Simulation summary

Formula; Space group; System; measured; Theory; Remark; Result
AlAg3; #221; -; -; MS2; doubtful: it includes the strain energy of another functional's geometry; mixing energy relative to Ag and Al in the Fm-3m structure -87.21 meV per atom
HfTiN2(110) surface; #123; 8.8 Å film; -; RPBE; -; E_vac − E_F 2.07 eV
Ge2Bi3SbTe8; #6; -; -; HSE06@PBE; -; calculated minimum direct band gap 0.752 eV
beta-Sn3N4; -; Se replacing N (site 2 of 2), 1 in 16; -; DFT-PBEsol; -; "lattice parameter a 9.013 Å; lattice parameter c 3.464 Å; doped-site bond distance d_avg, averaged over the 3 nearest neighbours 2.596 Å; change in cell volume per atom 5.037 %"
MgCd3HgTe5; #44; -; -; DFT-PBE; -; "calculated largest gap near E_F 0.509 eV; calculated highest occupied to lowest unoccupied eigenvalue gap 0.509 eV"
Pt2Ni2Pd; #8; -; -; EAM (force field); -; "speed of sound (shear waves, polycrystal) 1.918 km/s; θ_D from the mean sound velocity 273.0 K"
rocksalt LiCl(110) surface; -; 5.4 Å film; -; DFT-PBEsol; -; "average nearest-neighbour interatomic distance 2.460 Å; extent of the slab's atomic coordinates along the surface normal 3.575 Å; closest atom–atom distance 2.390 Å"
CaMgGe(110) surface; #216; 9.6 Å film; -; WC; -; calculated minimum direct band gap 0.901 eV
TlBS3; P21/c; (010) surface, 5.9 Å film; -; HSE06@PBE; -; ionization potential (IP) 5.34 eV
Ta2WMoC4; #38; -; -; DFT (r2SCAN); -; average DOS within approximately ±0.4 eV of the Fermi level 0.517 states/eV per atom
Mo4SeS3Te4; -; Ta replacing Mo (next to 2 S, 1 Se and 3 Te) in a sheet, 1 in 16; -; DFT-PBEsol; -; "net magnetic moment of the simulation cell (spin only) 0.995 μB; max. atomic spin moment m_s 0.086 μB"
B2 NiAl(110) surface; #221; 6.1 Å film; -; MEAM (force field); -; surface formation energy 1.65 J m-2
alpha-As2Te3(100) surface; #12; 20.9 Å film; bulk As2Te3 (C2/m): band gap = 1.0 eV (298 K); HSE06@PBE; -; calculated band gap 0.86 eV
Ti3Cr2N5; #12; -; -; TPSS; -; net magnetization 0.37 μB per atom
HfZrO4; P21; (001) surface, 10.4 Å film; -; DFT-PBEsol; -; "average nearest-neighbour interatomic distance 2.031 Å; extent of the slab's atomic coordinates along the surface normal 9.688 Å; closest atom–atom distance 1.918 Å"
MgPb4SnS6; #10; -; -; SevenNet-l3i5 (machine-learned potential); -; lowest zone-center optical phonon frequency (negative if imaginary) 28.23 1/cm
Li4Ag2InBi; R3m; neutral Ag vacancy (next to 1 Bi, 3 In and 10 Li), 32-atom cell; -; DFT (r2SCAN); -; average DOS within approximately ±0.4 eV of the Fermi level 0.254 states/eV per atom
Al6As5P(10-10) surface; #157; 6.0 Å film; -; AM05; -; electron affinity χ 4.43 eV
GeO2(100) surface; #96; 10.0 Å film; -; vdW-DF-cx; -; ionization potential (IP) 8.37 eV
ZrTi2N3(10-10) surface; #164; 10.6 Å film; -; DFT-PBE; doubtful: it includes the strain energy of another functional's geometry; surface formation energy 2.57 J m-2
hcp Sc(10-10) surface; #194; 8.6 Å film; Sc (P63/mmc): work function = 3.5 eV; DFT-PBE; -; E_vac − E_F 3.51 eV
α-MoSi2(001) surface; #139; 7.8 Å film; MoSi2 (I4/mmm): work function = 4.5 eV (approximate mid-value of reported values); DFT (LDA); -; E_vac − E_F 4.51 eV
W2SSe3; #156; neutral vacant Se site (site 1 of 3), 24-atom cell; -; r2SCAN0; -; "calculated largest gap near E_F 1.651 eV; calculated highest occupied to lowest unoccupied eigenvalue gap 1.651 eV"
MgMnGe(100) surface; #129; 7.8 Å film; -; DFT-PBE; -; net magnetization 0.81 μB per atom